TiFeSi2 (Pbam): theory against experiment

Volume
- calculated, DFT-r2SCAN: 12.8 Å³/atom
- experiment: 13.05 Å³/atom (diffraction)